At the DFT (PBEsol) level, a neutral vacant Cd site (Va_Cd) (site 4 of 6) in trigonal Cd₃Se₂Te (space group P3m1, trigonal) (supercell of 36 atoms) shows a calculated widest gap near the Fermi level of 0.231 eV and a calculated gap between filled and empty levels of 0.000 eV. According to revPBE+D3(BJ), Se at the Bi position (Se_Bi) (next to 2 Li and 9 Na) in hexagonal ordered Na₁.₅Li₁.₅Bi (space group P-6m2, hexagonal) (site fraction 1/6) has a calculated widest gap near the Fermi level of 0.217 eV and a calculated gap between filled and empty levels of 0.000 eV. At the r2SCAN meta-GGA level, the (11-20) surface of rhombohedral AlBN₂ (space group R3m, rhombohedral) (8.5 Å thick film) (remark: doubtful: it includes the strain energy of another functional's geometry) shows a surface energy of 1.37 J/m². According to r2SCAN meta-GGA, the (0001) surface of rhombohedral Ni₂Fe₃ (space group R-3m, rhombohedral) (4.0 Å thick film) has a density of states within about 0.2 eV of the Fermi level of 0.918 states/eV per atom, a spin polarisation near the Fermi level of -76.97 % and a largest spin moment on one atom of 2.926 μB. At the DFT-LDA level, a neutral vacant Ti site (Va_Ti) in tetragonal Al₅CoMoTi (space group P4/mmm, tetragonal) (supercell of 32 atoms) shows a density of states within about 0.4 eV of the Fermi level of 0.675 states/eV per atom. According to PBE+D3(BJ), the (010) surface of sinoite (disilicon dinitride oxide) (11.0 Å thick film) (remark: doubtful: it includes the strain energy of another functional's geometry) has a surface energy of 2.28 J/m². According to DFT (PBE), cubic RuGe (space group Pm-3m, cubic) has a bulk modulus of 210 GPa. At the PBE+D3(BJ) level, In4Te3S (space group Pm) shows a shear modulus (Hill average) of 13.42 GPa, a Young's modulus (Hill average) of 33.83 GPa, a highest zone-centre vibration of the computed cell of 255.3 cm⁻¹ and a Poisson's ratio (Hill average) of 0.261. According to DFT (PBEsol), the (11-20) surface of rhombohedral AlInCdO₄ (space group R3m, rhombohedral) (8.4 Å thick film) has an ionization potential of 5.90 eV. When GaS (3-layer polytype, R-3m) is measured, the band gap is 2.55 eV (film, room-temperature photoluminescence). According to PBE+D4, a free-standing 2D crystal of rhombohedral gallium(II) sulfide (space group R-3m, rhombohedral) (2-layer-thick film) has a calculated smallest direct gap of 2.011 eV. According to r2SCAN meta-GGA, In substituting for Al (site 7 of 8) in ScHf3Al12 (space group P4mm) (1 in 24) (remark: doubtful: it includes the strain energy of another functional's geometry) has a substitution energy of 0.44 eV. At the PBE0@PBE level, a (10-10) surface slab of cadmium telluride (film thickness ~12 Å) shows a calculated band gap of 2.51 eV.